Calculated properties

1. SrBa3AsSbBr2 in Pm: HSE06 volume 39.7 Å³/atom
2. HgNaCsTe2 in I-4m2: WC volume 34.7 Å³/atom
3. Nb2Se in P4/nmm: r2SCAN+D3(BJ) volume 18.8 Å³/atom [experimental value: Nb2Se (C2/m): volume 18.51 Å³/atom (diffraction)]
4. AlGa4InSb6 in P3m1: r2SCAN volume 30.0 Å³/atom